DFT results

HSE06+D3 predicts that Bi2Te3 (P-3m1) (-2% biaxial strain in the (0001) plane) has a volume of 35 Å³ per atom. Experiment gives unstrained Bi2Te3 (R-3m) a volume of 33.95 Å³/atom (diffraction).
r2SCAN meta-GGA predicts that Nb₄TiC₃ (P6₃/mmc) (at a pressure of 8 GPa) has a lattice constant a of 3.098 Å, a lattice constant c of 24.73 Å, a density of 7.358 g/cm³, a mean distance to the nearest neighbour of 2.279 Å, a shortest distance from Nb to its first shell of neighbours of 2.154 Å and a longest distance from Nb to its first shell of neighbours of 2.222 Å.
r2SCAN meta-GGA predicts that BaTiO₃ (BTO) (Pm-3m) (lattice parameters set to BaTaO₃ values) has a bulk modulus of 129 GPa. In the lab, unstrained BaTiO3 (cubic perovskite, Pm-3m) shows a bulk modulus of 200 GPa.
HSE06+D3(BJ) gives ordered W₀.₇₅Mo₀.₂₅Se₂ (P-6m2) a calculated band gap of 1.4 eV.
HLE17 gives ordered WVS₂.₅Te₁.₅ (P3m1) (lattice parameters set to W₂Mo₂S₅Te₃ values) a net magnetic moment of 0.2 μB per atom.
HSE06 hybrid DFT predicts that RuCo₇ (P-6m2) has a calculated band gap of 0.0 eV.
HSE06 hybrid DFT gives Sn₆SSe₄Te (P3m1) (remark: doubtful) a calculated smallest direct gap of 0.318 eV.
r2SCAN meta-GGA predicts that Zr₃Se (Cmcm) (under uniaxial strain of +3% in the [010] direction) has a density of states within about 0.2 eV of the Fermi level of 0.647 states/eV per atom, an energy relative to the unstrained cell of 8.770 meV/atom and a uniaxial stress, positive in tension of 4.209 GPa.